Computed values

According to MACE-MPA-0 (machine-learned potential), Na₂Cu₂ZrTe₄ (sodium copper zirconium telluride) in #12 (remark: without LO-TO splitting) has a highest phonon wavenumber at q = 0 (without LO–TO splitting) of 156 cm-1.
At the PET-OMAD-S (machine-learned potential) level, BaCuSb (barium copper antimonide) in #187 (remark: without LO-TO splitting) shows a highest phonon wavenumber at q = 0 (without LO–TO splitting) of 174 cm-1.
At the DFT-r2SCAN level, O2 Si1 in #72 ((010) biaxial strain, ε = -2.4%) (remark: without LO-TO splitting) shows a highest phonon wavenumber at q = 0 (without LO–TO splitting) of 1244 cm-1. As measured, unstrained O2 Si1 (P42/mnm) has a highest zone-centre phonon of 966.2 cm⁻¹ (Raman).
According to DFT-PBEsol, Ge1 N4 Si1 Zn2 in #121 (-3% uniaxial strain parallel to [001]) (remark: without LO-TO splitting) has a highest phonon wavenumber at q = 0 (without LO–TO splitting) of 779 cm-1.
According to DFT-PBEsol, intermetallic Ti₂TaW₅ in #12 ((001) biaxial strain, ε = +3%) (remark: without LO-TO splitting) has a highest phonon wavenumber at q = 0 (without LO–TO splitting) of 291 cm-1.
According to PET-OMat-S (machine-learned potential), Cu₂HgSnS₄ (copper mercury tin sulfide) in #121 (+2% uniaxial strain parallel to [110]) (remark: without LO-TO splitting) has a highest phonon wavenumber at q = 0 (without LO–TO splitting) of 318 cm-1.
According to MACE-MPA-0+D3(BJ) (machine-learned potential), SrCa₂S₃ (strontium calcium sulfide) in #164 (remark: without LO-TO splitting) has a highest phonon wavenumber at q = 0 (without LO–TO splitting) of 313 cm-1.
At the PET-OMAD-S (machine-learned potential) level, Al1 As2 In3 Sb2 in #156 (-1% uniaxial strain parallel to [0001]) (remark: without LO-TO splitting) shows a highest phonon wavenumber at q = 0 (without LO–TO splitting) of 337 cm-1.
At the PET-MAD-S 1.6 (machine-learned potential) level, Br1 Ca4 I1 N2 in #166 (remark: without LO-TO splitting) shows a highest phonon wavenumber at q = 0 (without LO–TO splitting) of 493 cm-1.
According to DFT-PBEsol, intermetallic Ba₁₀SrLa in #139 (remark: without LO-TO splitting) has a highest phonon wavenumber at q = 0 (without LO–TO splitting) of 90 cm-1.
At the MACE-MPA-0 (machine-learned potential) level, Ti₇TaC₄ (titanium tantalum carbide) in #160 (remark: without LO-TO splitting) shows a highest phonon wavenumber at q = 0 (without LO–TO splitting) of 673 cm-1.
At the DFT-PBEsol level, Be2 Cd2 S1 Te3 in #25 (remark: without LO-TO splitting) shows a highest phonon wavenumber at q = 0 (without LO–TO splitting) of 490 cm-1.
According to SevenNet-0 (machine-learned potential), LiCd₂GaTe₄ (lithium cadmium gallium telluride) in #121 (remark: without LO-TO splitting) has a highest phonon wavenumber at q = 0 (without LO–TO splitting) of 259 cm-1.
According to r²SCAN+D3(BJ), rhombohedral As₂Te₃ (remark: without LO-TO splitting) has a highest phonon wavenumber at q = 0 (without LO–TO splitting) of 207 cm-1. Experiment gives it a highest zone-centre phonon of 198.3 cm⁻¹ (powder, 295 K, Raman scattering).
At the DFT-PBEsol level, Hg2InAlBr4 in P1 (on the lattice of Hg2InAlCl4) (remark: without LO-TO splitting) shows a highest phonon wavenumber at q = 0 (without LO–TO splitting) of 405 cm-1.
According to DFT-PBEsol, SrLa₂SnO₆ (strontium lanthanum tin oxide) in #146 (remark: without LO-TO splitting) has a highest phonon wavenumber at q = 0 (without LO–TO splitting) of 576 cm-1.
According to DFT-PBEsol, Mg3 Pb1 Se1 Te3 in #25 (remark: without LO-TO splitting) has a highest phonon wavenumber at q = 0 (without LO–TO splitting) of 266 cm-1.
At the DFT-r2SCAN level, intermetallic LaIrGa₃ in #107 (remark: without LO-TO splitting) shows a highest phonon wavenumber at q = 0 (without LO–TO splitting) of 226 cm-1.
At the DFT-HSE06 level, monoclinic HfMo₂O₈ in #15 (-1.5% uniaxial strain parallel to [100]) (remark: without LO-TO splitting) shows a highest phonon wavenumber at q = 0 (without LO–TO splitting) of 1076 cm-1.
According to DFT-PBEsol, intermetallic HfCrPt₄ in #47 (remark: not the ground state; without LO-TO splitting) has a highest phonon wavenumber at q = 0 (without LO–TO splitting) of 209 cm-1.
At the CHGNet 0.3.0 (machine-learned potential) level, PbO2 in I4/m (-4.5% uniaxial strain along [110], other dimensions held) (remark: without LO-TO splitting) shows a highest phonon wavenumber at q = 0 (without LO–TO splitting) of 576 cm-1. When unstrained PbO2 (P42/mnm) is measured, the highest zone-centre phonon is 653 cm⁻¹ (Raman).
According to DFT-PBEsol, Ni5Cu in P4/mmm (remark: without LO-TO splitting) has a highest phonon wavenumber at q = 0 (without LO–TO splitting) of 302 cm-1.
At the PET-OMAD-S (machine-learned potential) level, intermetallic Hf₂ZnCu in #123 (remark: without LO-TO splitting) shows a highest phonon wavenumber at q = 0 (without LO–TO splitting) of 170 cm-1.
According to optB88-vdW, hexagonal-diamond Ge (+2% uniaxial strain parallel to [11̄00]) (remark: without LO-TO splitting) has a highest phonon wavenumber at q = 0 (without LO–TO splitting) of 269 cm-1. When unstrained Ge (4-layer polytype, P63/mmc) is measured, the highest zone-centre phonon is 299 cm⁻¹ (powder, Raman).